Calculated properties

Task: estimate the r2SCAN+SOC result for tetragonal ordered In0.4Al0.6As (space group I-4m2) (at 3 gigapascals).
Answer: calculated lowest direct band-gap energy E_dir 1.540 eV

Q: What does M08-SO give for rhombohedral ordered Sr0.5Ca0.5Se0.5Te0.5 (space group R3m)?
A: The calculated lowest direct band-gap energy E_dir is 4.745 eV.

Q: What does WC give for wurtzite gallium phosphide (at 1.5 gigapascals)?
A: The calculated lowest direct band-gap energy E_dir is 1.321 eV.
In experiments on GaP (P63mc), the band gap is 2.19 eV (nanostructure, film, 10 K, photoluminescence excitation).

Task: estimate the HSE06 result for monoclinic aluminum tantalate (AlTaO4) (space group P2/c).
Answer: calculated lowest direct band-gap energy E_dir 5.524 eV

Task: estimate the mBJ result for orthorhombic ordered MgZn0.5Cd0.5PtO4 (space group Imm2) (-1% [010] uniaxial strain).
Answer: calculated lowest direct band-gap energy E_dir 2.377 eV

Task: estimate the PBEsol result for trigonal ordered PbHg0.5Zn1.5O3 (space group P3m1) (remark: doubtful: the gap is so narrow that the bands may be crossed or inverted).
Answer: calculated lowest direct band-gap energy E_dir 0.215 eV

Task: estimate the TASK result for monoclinic Al1 Ca3 Ga2 Nb1 O14 Si2 (space group C2).
Answer: calculated lowest direct band-gap energy E_dir 4.936 eV

Q: What does r2SCAN+D3(BJ) give for ZrPt2S3Se3 (space group P3m1)?
A: The calculated lowest direct band-gap energy E_dir is 1.028 eV.